monoclinic BeSTeZn [Cm, #8] by HSE06@PBE => calculated band gap Eg 2.5 eV
BaSrZr2O6 [Amm2] by HSE06@PBE => calculated band gap Eg 5.1 eV
monoclinic MgCdSn2O4 (magnesium cadmium tin oxide) [Pm, #6], P = 4 GPa by DFT-LDA => calculated band gap Eg 0.4 eV
AuAl5S8 [F-43m] by DFT (PBE) => calculated band gap Eg 1.0 eV
α-Sn by revPBE => calculated band gap Eg 0.0 eV [experimental value: band gap = 0.0 eV (α, 0 K)]
monoclinic ScInAl2N4 (scandium indium aluminum nitride) [Pm, #6] by DFT (PBEsol) => calculated band gap Eg 2.2 eV
hexagonal NaPt3C (sodium platinum carbide) [P6/mmm, #191] by DFT (PBE) => calculated band gap Eg 0.0 eV
TaPbS2 [P63/mmc] by HSE06 hybrid DFT => calculated band gap Eg 0.0 eV [experimental value: band gap = 0 eV (a metal, no gap)]
HfZrS4, sheet, +3% uniaxial strain in its plane, at right angles to a shortest lattice vector by PBE0@PBE => calculated band gap Eg 2.9 eV
tetragonal CsLiSnN2 (cesium lithium tin nitride) [P-4m2, #115] by r²SCAN+rVV10 => calculated band gap Eg 0.8 eV
LaB6 [Pm-3m], +1.5% uniaxial strain along [001] by WC => calculated band gap Eg 0.0 eV
BiGeInTe4, nanosheet, +2.4% uniaxial strain along the shortest lattice vector by PW91 => calculated band gap Eg 0.0 eV
trigonal MoNbS2Se2 [P3m1, #156], ordering with P3m1 symmetry, 10% of pairs unlike by DFT-LDA => calculated band gap Eg 0.0 eV
Bi3Sb [Pm], +1.5% uniaxial strain along [001] by HSEsol => calculated band gap Eg 0.0 eV
trigonal ZrMo2O8 (zirconium molybdenum oxide) [P-3m1, #164], (0001) in-plane biaxial strain of -1.5% by HSE06@PBE => calculated band gap Eg 4.9 eV
orthorhombic OsRu3B8 (osmium ruthenium boride) [Amm2, #38] by DFT (PBE) => calculated band gap Eg 0.0 eV